Ga2 S1 Se1, 2D form, +2% biaxial strain in its plane
functional: HSE03
calculated smallest direct gap: 2.726 eV

Pb3 S2 Se1 (space group P-3m1, trigonal), +0.8% biaxial strain in the (0001) plane
functional: DFT-LDA
strain normal to the (0001) plane: -0.853 %

Ir1 Mo1 O5 (space group Amm2, orthorhombic)
functional: DFT (PBE)
volume: 13.2 Å³ per atom

H2 Mo1 O6 Si1 (space group R-3, rhombohedral)
functional: DFT (r2SCAN)
hole mass (harmonic mean over directions): 0.897 m_e

Bi2 Ge1 Te4, 2D form
functional: MS2
ionization energy: 5.23 eV

L12 Pt$_{3}$Ni (space group Pm-3m, cubic)
functional: MEAM (force field)
volume: 14.1 Å³ per atom

Hf3Zr2Se10 (space group P-3m1)
functional: MACE-MPA-0+D3(BJ) (machine-learned potential)
shear modulus (Hill average): 24.78 GPa
Young's modulus (Hill average): 58.55 GPa
elastic constant C11: 111.7 GPa
elastic constant C12: 13.76 GPa
elastic constant C13: 5.35 GPa
elastic constant C33: 39.16 GPa

As1 In5 P4 (space group Imm2, orthorhombic)
functional: PET-MAD-S 1.6 (machine-learned potential)
formation energy: -0.37 eV per atom

HgZnS2 (space group P3m1)
functional: GW (G0W0@PBE)
calculated band gap: 1.06 eV

Mo2 Re1 Se8 W1 (space group Pmm2, orthorhombic)
functional: PBE+D3(BJ)
longest distance from W to its first shell of neighbours: 2.529 Å

Ge1 N8 Sn5 (space group Pm, monoclinic)
functional: SevenNet-0 (machine-learned potential)
shear modulus (Hill average): 35.08 GPa
Young's modulus (Hill average): 94.26 GPa
Poisson's ratio (Hill average): 0.344
Vickers hardness (empirical estimate): 5.297 GPa
longitudinal speed of sound in a polycrystal: 5.144 km/s
transverse speed of sound in a polycrystal: 2.511 km/s

B3 N2 P1 (space group Cm, monoclinic), -1.2% uniaxial strain along [010]
functional: DFT-LDA
electron effective mass: 0.48 electron masses

Al1 In1 O3 (space group R3c, rhombohedral)
functional: DFT (PBEsol)
density: 6.171 g/cm³
mean distance to the nearest neighbour: 1.935 Å
lattice constant a: 5.151 Å
lattice constant c: 13.34 Å
mean distance from the Al site to its 6 nearest neighbours: 1.939 Å

Mg1 Se3 Zn2 (space group P3m1, trigonal)
functional: HSE06@PBE
calculated band gap: 2.69 eV

Hf1 O4 Zr1 (space group P2$_{1}$/m, monoclinic), +3.38% shear strain between [001] and [010]
functional: WC
calculated band gap: 4.09 eV

Cr1 N5 Nb4 (space group R-3m, rhombohedral)
functional: PET-OMat-S (machine-learned potential)
elastic constant C44: 143.2 GPa

Ag1 Co1 Cu3 (space group Imm2, orthorhombic)
functional: DFT (PBE)
lattice constant a: 2.643 Å
lattice constant b: 3.662 Å
lattice constant c: 13.44 Å
density: 9.123 g/cm³
mean distance to the nearest neighbour: 2.539 Å
shortest distance from Ag to its first shell of neighbours: 2.643 Å

Si2 Ti1 Zr1 (space group Pmn2$_{1}$, orthorhombic), -1% uniaxial strain along [001]
functional: DFT (PBEsol)
density of states within about 0.2 eV of the Fermi level: 0.285 states/eV per atom
energy relative to the unstrained cell: 1.563 meV/atom
uniaxial stress, positive in tension: -2.857 GPa

AlNi (space group C2/m)
functional: DFT (PBE)
mean distance from the Ni site to its 12 nearest neighbours: 2.623 Å

Pb2Sn4Se3Te3 (space group P2/m), -3.6% biaxial strain in the (001) plane, other dimensions held
functional: DFT (PBEsol)
mean distance to the nearest neighbour: 2.962 Å
shortest distance from Te to its first shell of neighbours: 3.017 Å
longest distance from Te to its first shell of neighbours: 3.117 Å

Cd2 K1 O3 Rb1 (space group R-3m, rhombohedral)
functional: hybrid DFT (HSE06)
calculated band gap: 0.81 eV

Mg1 O2 Pb1 (space group P4/nmm, tetragonal), +1.6% uniaxial strain along [001]
functional: WC
calculated band gap: 1.81 eV

Al1 Ga5 N6 (space group Cm, monoclinic), +3% biaxial strain in the (001) plane
functional: PBE+D3(BJ)
hole mass (harmonic mean over directions): 0.398 m_e

Ruddlesden–Popper Na$_{2}$La$_{2}$Ti$_{3}$O$_{10}$
functional: WC
remark: doubtful
hole mass (harmonic mean over directions): 1.642 m_e

Si (space group C2/m), +1.6% biaxial strain in the (001) plane, other dimensions held
functional: DFT (r2SCAN)
lowest optical phonon at the zone centre (negative if imaginary): 107.7 cm⁻¹

AlInGa4As6 (space group Cm), +1.2% biaxial strain in the (001) plane
functional: MACE-MPA-0 (machine-learned potential)
remark: without LO-TO splitting
highest zone-center phonon: 321 cm⁻¹

chalcopyrite MgSiP2 (space group I-42d), +1.5% biaxial strain in the (001) plane
functional: HSE06@PBE
calculated smallest direct gap: 1.897 eV
experimental value: unstrained MgSiP2 (chalcopyrite, I-42d): band gap = 2.03 eV

InGaO3 (space group R3c)
functional: DFT-LDA
volume: 10.8 Å³ per atom
experimental value: InGaO3 (P63/mmc): volume = 11.42 Å³/atom (diffraction)

Mg1 S2 Se1 Zn2 (space group P3m1, trigonal)
functional: PBEsol+D3(BJ)
electron effective mass: 0.17 electron masses

Ag1 Au1 Ni4 Sn4 (space group Pm, monoclinic)
functional: vdW-DF2
density of states within about 0.2 eV of the Fermi level: 0.350 states/eV per atom

Fe2 O5 Sr3 (space group Immm, orthorhombic), -0.5% biaxial strain in the (001) plane
functional: HSEsol
remark: doubtful
magnetic moment: 0.80 μB per atom

Al2 Ga1 In1 P4 (space group R3m, rhombohedral), -2% biaxial strain in the (0001) plane
functional: GFN1-xTB (tight binding)
remark: without LO-TO splitting
highest zone-center phonon: 414 cm⁻¹